Calculated properties

orthorhombic AuPd (Pmmn)
functional: DFT-r2SCAN
volume per atom: 16 A^3/atom

InGaB2N4 (Amm2), +1.2% uniaxial strain along [010]
functional: DFT-r2SCAN
volume per atom: 9 A^3/atom

monoclinic KRbIn2As2O (Cm)
functional: r2SCANh
calculated E_gap: 1.7 eV

tetragonal FeCo3Al2 (P4/mmm)
functional: DFT-r2SCAN
magnetic moment per atom: 0.9 Bohr magnetons per atom

tetragonal TaGeSb (P4/nmm)
functional: PET-OMat-S (machine-learned potential)
elastic constant C44: 78.18 GPa
Poisson's ratio (Hill): 0.261
longitudinal sound velocity v_l (polycrystalline): 4.568 km/s
transverse sound velocity v_t of the polycrystalline aggregate: 2.596 km/s
Debye temperature from elastic constants: 319.3 K

Ca4TeSe3 (R-3m)
functional: PET-OMat-S+D3(BJ) (machine-learned potential)
volume per atom: 27 A^3/atom

CrB (Cmcm), +1.5% shear strain between [001] and [010]
functional: DFT-r2SCAN
lowest optical phonon frequency at Γ (imaginary shown as negative): 287.4 cm^-1

tetragonal strontium disilicide (P4/nmm)
functional: DFT (LDA)
volume per atom: 22 A^3/atom
experiment: SrSi2 (P4332): volume = 23.04 Å³/atom (diffraction)

Sn4SSeTe2 (Pmm2)
functional: r2SCAN+SOC
formation energy per atom: -0.3 eV per atom

tetragonal ScAgSe2 (P-421m)
functional: DFT-PBEsol
volume per atom: 21 A^3/atom

HfZrAg2 (P4mm)
functional: DFT-HSE06
lowest optical phonon frequency at Γ (imaginary shown as negative): 116.8 cm^-1

orthorhombic zinc silicon diarsenide (Pna21)
functional: DFT-HSE06
calculated E_gap: 1.7 eV
experiment: ZnSiAs2 (I-42d): band gap = 1.74 eV

TiMo2SnS8 (P2/m)
functional: rVV10
calculated E_gap: 0.0 eV

cubic RbTcF6 (Fm-3m), +3% biaxial strain in the (110) plane, other dimensions held
functional: DFT-r2SCAN
lowest optical phonon frequency at Γ (imaginary shown as negative): 29.17 cm^-1

orthorhombic Zn5STe4 (Imm2)
functional: PBEsol+D3
electron band mass: 0.10 m0

monoclinic CaGeS2 (Pm)
functional: MACE-MPA-0 (machine-learned potential)
K_0: 45 GPa